(100) Y2HfRh2 surface in P4/mbm, d_slab = 10.4 Å; PBEsol; surface energy per unit area 1.9 J m-2
W3Cr2N5 in P-6m2; PBEsol+DMFT; largest paramagnetic-state d-shell local moment at long times 0.755 μ_B; instantaneous d-shell moment (maximum over sites) 2.111 μ_B
Zr2AgS4 in Fd-3m, Cl atom occupying a S lattice site (Cl_S), 1/32 substitution; r²SCAN+D3(BJ)-ATM; N(E) within ~0.4 eV of EF 0.401 states/eV per atom
CsRb4CuSb2 in R-3m; HSE06; atomic volume 41 Å³/atom
MnAu5Zn2 in Pbam, neutral Au monovacancy (V_Au) (site 1 of 3), 32-atom supercell, referenced to the pure elements; LDA (remark: doubtful: it includes the strain energy of another functional's geometry); E_f 1.6 eV
Bi5Se8 in F-43m; r2SCAN; atomic volume 34 Å³/atom
(10-10) Mn5Rh surface in P-62m, d_slab = 7.5 Å; PBEsol (remark: doubtful); vacuum work function 3.8 eV
Zr3Ti3Ge2Si in P-62m; r2SCAN; lattice constant a 7.044 Å; length of lattice vector c 3.759 Å; density 6.071 g/cm3; mean nearest-neighbour distance 2.681 Å; min. internuclear distance 2.536 Å
ordered Mg0.25Cd0.625Hg0.125S in Fmm2; PBEsol; harmonic mean of the directional hole effective masses 0.358 m_e; mixing enthalpy with respect to P-4m2 MgCd3S4 and P-4m2 MgHg3S4 0.509 meV/atom
Ti2VSn, (110)-oriented film, ~12 Å thick, indexed on the ordered crystal's axes, outermost Sn replaced by Pb; BEEF-vdW; near-EF spin polarization -20.79 %; max. atomic spin moment ms 1.130 μ_B
(100) Ba2Mg6In surface in C2/m, d_slab = 10.6 Å; optB88-vdW (remark: doubtful); N(E) within ~0.2 eV of EF 0.690 states/eV per atom
Ag9ZnAl2 in P4/mmm, Cu substituting for Ag (site 3 of 4), 1 in 18; r2SCAN; mean dopant–neighbour distance over the 12 closest atoms 2.808 Å; volume change per atom -1.496 %
(110) Ti2CrZn surface in P4/mmm, d_slab = 4.3 Å; r²SCAN+rVV10; surface energy per unit area 2.4 J m-2
Nb3Ni in Pm-3n; BEEF-vdW; N(E) within ~0.4 eV of EF 1.162 states/eV per atom
TbTiSi in P4/nmm; r2SCAN; N(E) within ~0.2 eV of EF 0.806 states/eV per atom; near-EF spin polarization -12.97 %; max. atomic spin moment ms 6.029 μ_B [lab value: ordered moment = 8.5 μB (for Tb, 2 K, neutron powder diffraction)]
Te3As4 in C2/m, neutral As self-interstitial (As_i), supercell of 42 atoms, under arsenic-rich conditions; PET-OMAD-S (machine-learned potential) (remark: doubtful: it includes the strain energy of another functional's geometry); E_f 1.0 eV